{"formula": "WTiO4", "sg": "Imm2", "case": "+3.6% biaxial strain in the (001) plane", "xc": "PBEsol", "unit-cell parameter a [Å]": 4.141, "b [Å]": 6.781, "c [Å]": 6.821, "density [g/cc]": 5.127, "average nearest-neighbor distance [Å]": 1.866, "shortest W–X distance (X in the first shell) [Å]": 1.831}
{"formula": "SiGe", "sg": "P3m1", "case": "+2% biaxial strain in the (0001) plane", "xc": "MACE-MPA-0 (machine-learned potential)", "volume per atom [Å³ per atom]": 22}
{"formula": "PdPtSe4O10", "sg": "P-1", "case": "+2.4% uniaxial strain along [001], other dimensions held", "xc": "rVV10", "average nearest-neighbor distance [Å]": 1.787, "shortest Pd–X distance (X in the first shell) [Å]": 2.061, "distance from Pd to its farthest first-shell neighbor [Å]": 2.066}
{"formula": "ZrTaNb2N4", "sg": "Pmm2", "case": "-1% biaxial strain in the (001) plane", "xc": "PET-MAD-S 1.6 (machine-learned potential)", "volume per atom [Å³ per atom]": 11}
{"formula": "chalcopyrite NaPN2", "sg": "I-42d, no. 122", "case": "-2.4% (001) biaxial strain", "xc": "GLLB-SC", "mh* (harmonic average over directions) [m₀]": 1.482}
{"formula": "willemite-II Si3N4", "sg": "I-43d", "case": "-1.5% biaxial strain in the (001) plane", "lab value": "unstrained Si3N4 (amorphous): electronic permittivity 3.8", "xc": "PBEsol", "frequency of the lowest Γ-point optical mode (negative values denote imaginary frequencies) [1/cm]": 268.0, "mean electronic dielectric constant ε∞": 4.732}
{"formula": "MnCoPtNi", "sg": "Pmm2, no. 25", "case": "+1% (100) biaxial strain", "xc": "PBEsol", "distance from Ni to its farthest first-shell neighbor [Å]": 2.689, "(100) out-of-plane strain [%]": -0.581}
{"formula": "ScNbNi2", "sg": "Pm, no. 6", "xc": "PBEsol", "shortest Sc–X distance (X in the first shell) [Å]": 2.594, "distance from Sc to its farthest first-shell neighbor [Å]": 2.671}
{"formula": "Ca3P2", "sg": "P-3m1, no. 164", "case": "+2% uniaxial deformation along [11-20], cell otherwise fixed", "xc": "PBEsol", "average nearest-neighbor distance [Å]": 2.873, "shortest Ca–X distance (X in the first shell) [Å]": 2.822, "distance from Ca to its farthest first-shell neighbor [Å]": 3.502}
{"formula": "rock-salt BaSe", "sg": "Fm-3m", "lab value": "electronic permittivity 4.97 (rock-salt), refractive index 2.268 (B1, at 589 nm)", "xc": "PBE", "mean electronic dielectric constant ε∞": 5.229, "direction-averaged n(0)": 2.287, "ne − no": 0.000}
{"formula": "Ag5CuSn2", "sg": "Pmm2", "case": "-1% biaxial strain in the (100) plane", "xc": "r2SCAN", "DOS near EF (about ±0.2 eV) [states/eV per atom]": 0.276}
{"formula": "Zn2N", "sg": "R-3m, no. 166", "xc": "PBE+D3(BJ)", "remark": "without LO-TO splitting", "maximum zone-center phonon frequency (no LO-TO splitting) [1/cm]": 331}
{"formula": "löllingite (FeAs2)", "xc": "PET-OMAD-S+D3(BJ) (machine-learned potential)", "incompressibility [GPa]": 155}
{"formula": "calcite-type ZnCO3", "case": "+1.6% (0001) biaxial strain, out-of-plane dimension fixed", "lab value": "unstrained ZnCO3 (R-3c): highest zone-centre phonon 1408 cm⁻¹ (powder, Raman)", "xc": "PBEsol", "remark": "without LO-TO splitting", "maximum zone-center phonon frequency (no LO-TO splitting) [1/cm]": 1379}
{"formula": "PdAuAgBi", "sg": "R-3m, no. 166", "case": "5 GPa", "xc": "PBEsol", "DOS near EF (about ±0.2 eV) [states/eV per atom]": 0.273}
{"formula": "HfSnO4", "sg": "Cmmm, no. 65", "case": "+0.8% (100) biaxial strain", "xc": "PBE", "unit-cell parameter a [Å]": 6.824, "b [Å]": 6.952, "c [Å]": 3.248, "density [g/cc]": 7.784, "average nearest-neighbor distance [Å]": 2.100, "shortest Sn–X distance (X in the first shell) [Å]": 2.096}
{"formula": "Li2Ta2O3Te3", "sg": "R3, no. 146", "xc": "r2SCAN", "DOS near EF (about ±0.2 eV) [states/eV per atom]": 0.398}
{"formula": "Ru2PtNiSi4", "sg": "Pm, no. 6", "xc": "PBE", "volume per atom [Å³ per atom]": 14}
{"formula": "SnGeSi", "sg": "Imm2", "case": "-1.6% biaxial strain in the (100) plane", "xc": "r2SCAN", "DOS near EF (about ±0.2 eV) [states/eV per atom]": 0.038, "energy relative to the unstrained structure [meV/atom]": 6.624, "mean in-plane stress (negative in compression) [GPa]": -2.562}
{"formula": "wurtzite CdS", "sg": "P63mc", "xc": "PBE", "frequency of the lowest Γ-point optical mode (negative values denote imaginary frequencies) [1/cm]": 43.42}
{"formula": "HgInGaTe4", "sg": "I-4, no. 82", "case": "+0.75% (001) biaxial strain", "xc": "r2SCAN", "theoretical electronic band gap [eV]": 1.0}
{"formula": "ordered Mg0.5Zn0.5Se", "sg": "R3m, no. 160", "xc": "PET-OMat-S+D3(BJ) (machine-learned potential)", "volume per atom [Å³ per atom]": 24}
{"formula": "Sc2In2BN5", "sg": "Cm", "xc": "PBEsol", "volume per atom [Å³ per atom]": 12}
{"formula": "Hf2PtNiGe2", "sg": "P-4m2, no. 115", "xc": "SevenNet-l3i5+D3(BJ) (machine-learned potential)", "volume per atom [Å³ per atom]": 18}
{"formula": "ordered CsCl0.5Br0.5", "sg": "P4/mmm, no. 123", "xc": "LDA", "frequency of the lowest Γ-point optical mode (negative values denote imaginary frequencies) [1/cm]": 45.74}
{"formula": "GeSi2N4", "sg": "Pm, no. 6", "case": "+1.6% (001) biaxial strain, out-of-plane dimension fixed", "xc": "PET-MAD-S 1.6 (machine-learned potential)", "energy relative to the unstrained structure [meV/atom]": 9.215, "mean in-plane stress (negative in compression) [GPa]": 8.085}
{"formula": "ordered In0.25Ga0.5Al0.25P", "sg": "Pm, no. 6", "case": "uniaxial [001] strain of +1%", "xc": "HSE06@PBE", "theoretical electronic band gap [eV]": 2.0}
{"formula": "rock-salt ZnO", "sg": "Fm-3m", "xc": "PBE+D3", "remark": "doubtful: it includes the strain energy of another functional's geometry", "relative energy E_rel (reference: P42/mnm structure) [meV/atom]": 102.5}
{"formula": "HfZrS4", "sg": "P-3m1", "xc": "PET-OMat-S (machine-learned potential)", "remark": "doubtful: it includes the strain energy of another functional's geometry", "heat of formation [eV per atom]": -1.6}
{"formula": "AgCl", "sg": "P63mc, no. 186", "lab value": "AgCl (Fm-3m): volume 21.33 Å³/atom (diffraction)", "xc": "PBEsol", "volume per atom [Å³ per atom]": 25}
{"formula": "HfW3Mo2N6", "sg": "P-3m1", "xc": "MACE-MPA-0 (machine-learned potential)", "incompressibility [GPa]": 381}
{"formula": "ordered W0.5Mo0.5Al5", "sg": "P312, no. 149", "xc": "r2SCAN", "volume per atom [Å³ per atom]": 15}